Simulation summary

At the DFT-PBEsol level, Ba4GaTaO8 (space group C2/m) (remark: doubtful: it includes the strain energy of another functional's geometry) shows an E_form of -2.80 eV per atom.
According to DFT-PBEsol, fluorite cadmium fluoride (pressure: 8 GPa) has a volume of 12.3 Å^3/atom. Experimentally, CdF2 (Fm-3m) at ambient pressure has a volume of 13.03 Å³/atom (diffraction).
According to DFT-PBE, tetragonal PbBi2Te4 (space group I-4m2, no. 119) (pressure: 1.5 GPa) has a volume of 35.7 Å^3/atom.
At the DFT (LDA) level, baddeleyite (zirconium dioxide) shows a volumetric mass density of 5.983 g/cm^3, a nearest-neighbor distance averaged over all atoms of 2.076 Å, a cell parameter a of 5.093 Å, a lattice parameter b of 5.190 Å, a cell length c of 5.247 Å and an angle between the a and c axes of the conventional cell of 99.49 °. Experiment gives ZrO2 (P21/c) a density of 5.73 g/cm³ (monoclinic) and a = 5.145, b = 5.208 Å (monoclinic (baddeleyite), on the paper's own axes).
According to vdW-DF-C09, orthorhombic ordered Si0.5Sn0.5 (space group Pmma, no. 51) ((100) biaxial strain, ε_∥ = -3.6%, ε_⊥ = 0) (remark: without LO-TO splitting) has a highest Γ-point phonon frequency of 442 cm^-1.
At the DFT-PBEsol level, L10 NiFe shows a volume of 10.8 Å^3/atom. In experiments on it, the volume is 11.49 Å³/atom (diffraction).
According to PET-MAD-S 1.6 (machine-learned potential), Mg3AsH3 (space group Pm-3m) has an E_form of -0.08 eV per atom.
At the PET-OMat-S (machine-learned potential) level, hexagonal ScIn3C3 (space group P63/mmc, no. 194) shows a compression modulus of 106 GPa.
At the SevenNet-l3i5 (machine-learned potential) level, CdMnSe2 (space group P-3m1) (remark: not the ground state) shows an E_form of -0.43 eV per atom.
According to DFT-PBE, tetragonal SmHfSi (space group I4/mmm, no. 139) has a total magnetic moment per atom of 2.09 μ_B/atom.
At the DFT-PBE level, trigonal ordered CuIn0.5Al0.5Se2 (space group P-3m1, no. 164) shows a compression modulus of 51 GPa.
At the PET-OMat-S (machine-learned potential) level, monoclinic Pt5Se4 (space group P21/c, no. 14) shows a volume of 19.1 Å^3/atom. As measured, Pt5Se4 (P21/c) has a volume of 18.35 Å³/atom (diffraction).